Formula; Space group; Case; Theory; Result; lab value
orthorhombic Al3SbP2As2; Fmm2, orthorhombic; -; PBEsol+SOC; electronic DOS in a window of about ±0.2 eV centered on the Fermi energy 0.205 states/eV per atom; -
monoclinic aluminum chloride (AlCl3); C2/m, monoclinic; -0.5% [010] uniaxial strain; LDA; theoretical smallest valence-to-conduction band gap at the same k-point 4.975 eV; -
NaCl-type cadmium selenide; -; -; RPBE; volume per atom 25 Å3/atom; CdSe (P63mc): volume 28.05 Å³/atom (diffraction)
rhombohedral Cd3FeCoO6; R-3c, rhombohedral; -; PBE+U; maximum local spin moment 4.250 μ_B; -
monoclinic In5PAs2Sb2; Cm, monoclinic; -; MACE-MPA-0 (machine-learned potential); formation enthalpy -0.2 eV/atom; -
B13N2; R-3m; -; r²SCAN+rVV10; electronic DOS in a window of about ±0.4 eV centered on the Fermi energy 0.179 states/eV per atom; -
TiWRh4; F-43m; -; PW91; theoretical E_gap 0.0 eV; -
rhombohedral LaYAl2O6; R32, rhombohedral; +0.5% [0001] uniaxial strain; GGA-PBE; "lattice parameter a 5.366 Å; unit-cell parameter c 13.08 Å; density ρ 5.769 g cm⁻³; average nearest-neighbor distance 2.007 Å; shortest Al–neighbor distance in the first coordination shell 1.912 Å; longest Al–X distance (X = first-shell neighbor) 1.937 Å"; -